Computed values

ordered GeSe0.5S0.5 (P21/m), (100)-oriented surface / band alignment in G0W0 (on r2SCAN's bands) / ionisation energy by G0W0 5.49 eV / electron affinity by G0W0 at the most stable face 3.77 eV [lab value: GeSe0.5S0.5 (alloy, Pnma): ionisation energy = 5.6 eV (XPS)]
MgWO3 (P-1) / r²SCAN / shear modulus 91 GPa / Young's modulus 235 GPa